Computed values

[SOGGA] Cd4 Hg4 Se7 Te1 (space group Pmm2): calculated E_gap = 0.0 eV
[HSE06] H7 N1 Pb2 S1 (space group Cc): calculated E_gap = 2.1 eV
[GW (G0W0 from HSE06)] N9 Sb1 (space group R3̄), at a pressure of 0.5 GPa: calculated E_gap = 5.2 eV
[LDA] Al4 Cd1 O1 Sb4 (space group R3m): calculated E_gap = 0.0 eV
[MGGAC] FeMnPt3Ni (space group P4mm), at 2 GPa (remark: not the ground state): calculated E_gap = 0.0 eV
[HSE06] As1 Nb9 O25 (space group P4/n), +1.5% uniaxial deformation along [110]: calculated E_gap = 3.8 eV
[PBEsol] Hf3 Sn2 Ta1 (space group P3̄m1): calculated E_gap = 0.0 eV
[GW (G0W0 from r2SCAN)] Pb2 S1 Se2 Zn1 (space group Cmc2₁): calculated E_gap = 1.7 eV
[HSE06] Ag2 Bi1 In4 Sb1 Se4 (space group C222): calculated E_gap = 0.0 eV
[TASK] Cr1 Ti2 (space group I4/mmm), (001) in-plane biaxial strain of +3%: calculated E_gap = 0.0 eV
[HISS+SOC] La2 O2 Zr1 (space group I4/mmm): calculated E_gap = 0.0 eV
[vdW-DF-cx] Se2 Sn1 (space group R3̄m), +3% uniaxial deformation along [112̄0]: calculated E_gap = 0.0 eV; vs observed: unstrained Se2 Sn1 (P-3m1): band gap 1.03 eV
[PBEsol+DMFT] Co2 Fe2 Pd3 (space group R3m), (0001) in-plane biaxial strain of +2.4%: calculated E_gap = 0.0 eV
[GW (G0W0 from r2SCAN)] Li1 O1 (space group Cmce): calculated E_gap = 7.0 eV; vs observed: Li1 O1 (P63/mmc): optical gap 3.0 eV (powder, 295 K, UV/Vis diffuse reflectance)
[HSE06] Ga1 Zr3 (space group Pm3̄m): calculated E_gap = 0.0 eV
[r2SCAN+rVV10] Ge2 Mn1 Te4 (space group R3̄m), (0001) in-plane biaxial strain of +1%: calculated E_gap = 0.0 eV